- triclinic CuV2O6 (copper(II) metavanadate) [P-1, #2], (001) in-plane biaxial strain of -2.4%, no out-of-plane cell relaxation: HSE net moment 0.11 μB/atom
- Cs2KHSe2O8 [C2/m]: HSE (remark: doubtful) hole mass (harmonic mean over directions) 5.623 m_e
- tetragonal TiFe2Al [P4/mmm, #123], (100) in-plane biaxial strain of -2.25%: LDA density of states within about 0.2 eV of the Fermi level 1.160 states/eV per atom, mean Fermi velocity 2.102 10⁵ m/s, largest spin moment on one atom 0.000 μB, energy relative to the unstrained cell 15.64 meV/atom, mean in-plane stress, positive in tension -9.752 GPa
- wurtzite-derived beryllium silicon nitride, (010) in-plane biaxial strain of -1.5%: r²SCAN calculated smallest direct gap 5.994 eV
- MgGa [C2/m]: LDA (remark: doubtful: it includes the strain energy of another functional's geometry) energy of formation -0.12 eV/atom; vs measured: MgGa (I41/a): formation enthalpy -21.07 kJ/mol (derived from measured fusion and liquid mixing enthalpies, fusion and mixing calorimetry)
- tetragonal Co2IrNi3Ga2 [P-4m2, #115], (001) in-plane biaxial strain of -0.75%: AM05 net moment 0.53 μB/atom
- MoSi2-type Cr2Al, +1.5% [001] uniaxial strain, lateral dimensions fixed: HSE density of states within about 0.2 eV of the Fermi level 0.452 states/eV per atom, mean Fermi velocity 5.048 10⁵ m/s
- trigonal Ti3ZrBi2P2 [P-3m1, #164], ordered, space group P3m1, 4% unlike pairs: PET-OMat-S (machine-learned potential) shear modulus (Hill average) 53.13 GPa, Young's modulus (Hill average) 135.7 GPa, highest zone-centre vibration of the computed cell 395.5 cm⁻¹, Poisson's ratio (Hill average) 0.277, longitudinal speed of sound in a polycrystal 4.795 km/s, transverse speed of sound in a polycrystal 2.663 km/s
- orthorhombic FePtPd3Ir3 [Pmm2, #25]: SevenNet-0 (machine-learned potential) shear modulus (Hill average) 54.66 GPa, Young's modulus (Hill average) 150.6 GPa, Poisson's ratio (Hill average) 0.378, longitudinal speed of sound in a polycrystal 4.115 km/s, transverse speed of sound in a polycrystal 1.825 km/s, elastic Debye temperature 251.4 K
- monoclinic Ge3As2Sb [C2/m, #12], (001) in-plane biaxial strain of +3%: rev-vdW-DF2 energy relative to the unstrained cell 12.54 meV/atom, mean in-plane stress, positive in tension 2.532 GPa
- monoclinic CoNi4Cu3 [P2/m, #10], (001) in-plane biaxial strain of +1%: r²SCAN net moment 0.49 μB/atom
- cubic scandium trifluoride, -1% uniaxial strain parallel to [110]: LDA energy relative to the unstrained cell 0.442 meV/atom, uniaxial stress, positive in tension -0.632 GPa
- tetragonal Y2PdMn3Ga4 [P-4m2, #115]: HSE net moment 1.23 μB/atom
- orthorhombic RuPtNi4Si6 [Pmm2, #25]: HSE energy of formation -0.56 eV/atom
- tetragonal ScZrBi [P4/nmm, #129]: vdW-DF3-opt2 volume 23.9 Å³/atom
- hexagonal CsY2TlTe4 [P-6m2, #187]: HSE density 5.733 g/cm³, mean distance to the nearest neighbour 3.236 Å, lattice constant a 4.478 Å, lattice constant c 17.11 Å, mean distance from the Te site to its 3 nearest neighbours 3.101 Å
- Ta3Pd [Pm-3n]: HSE lowest optical phonon at the zone centre (negative if imaginary) 69.84 cm⁻¹
- TiPt2Si6 [P-3m1]: HSE calculated band gap 0.00 eV
- rhombohedral Cd3ZnS4 [R-3m, #166], external pressure of 12 GPa: GW (G0W0 from r²SCAN) onset of strong absorption (10 per μm) 3.862 eV, reflectance at 589 nm 23.57 %, refractive index at 589 nm 2.887, extinction coefficient at 589 nm 0.008, refractive index at 193 nm 2.010, extinction coefficient at 193 nm 2.641
- orthorhombic NdNi4Cu [Cmmm, #65], (001) in-plane biaxial strain of +1.5%, no out-of-plane cell relaxation: GGA-PBEsol largest spin moment on one atom 2.949 μB, mean in-plane stress, positive in tension 4.804 GPa
- C12H14N4O6Hg [P-1]: r²SCAN+D3(BJ) energy of formation -0.39 eV/atom
- trigonal BaTiRuO6 [P-31m, #162], external pressure of 1.5 GPa: PBEsol+DMFT largest lasting moment of a d shell in the paramagnet 0.388 μB, largest instantaneous moment of a d shell 1.722 μB, mass enhancement of the quasiparticles 1.104
- monoclinic In3Ga2As2Sb3 [C2, #5]: GGA-PBEsol volume 29.5 Å³/atom
- Fe7Pt [Cmmm], +1% biaxial strain in the (010) plane: GGA-PBEsol net moment 2.09 μB/atom
- Ba5As3 [P63/mcm], +4.5% biaxial strain in the (0001) plane: r²SCAN calculated band gap 0.00 eV
- MnPt4Cd3 [Pmmm], on the lattice of MnPt4Zn3: HSE calculated band gap 0.00 eV
- orthorhombic PbSnS2 [Amm2, #38], (001) in-plane biaxial strain of -0.5%: r²SCAN+rVV10 longest distance from S to its first shell of neighbours 2.907 Å, strain normal to the (001) plane 0.251 %
- MoSiGe [P3212], +0.75% biaxial strain in the (11-20) plane: r²SCAN volume 14.3 Å³/atom
- triclinic C22H12S4 [P-1, #2], external pressure of 4 GPa: r²SCAN+D3(BJ) (remark: doubtful: the cell isn't fully relaxed) volume 9.2 Å³/atom; vs measured: C22H12S4 (P-1) at ambient pressure: volume 10.92 Å³/atom (93 K, diffraction)
- tetragonal CFN [P4/nmm, #129]: rVV10 elastic constant C11 9.53 GPa, elastic constant C12 9.49 GPa, elastic constant C13 -0.59 GPa, elastic constant C33 28.23 GPa, elastic constant C44 -0.13 GPa
- orthorhombic Cu2HgGeS2Te2 [Fmm2, #42]: SG4 energy of formation -0.13 eV/atom
- tetragonal NbAgSi2 [P4/nmm, #129]: r²SCAN density 6.850 g/cm³, mean distance to the nearest neighbour 2.636 Å, lattice constant a 3.669 Å, lattice constant c 9.255 Å, mean distance from the Nb site to its 8 nearest neighbours 2.687 Å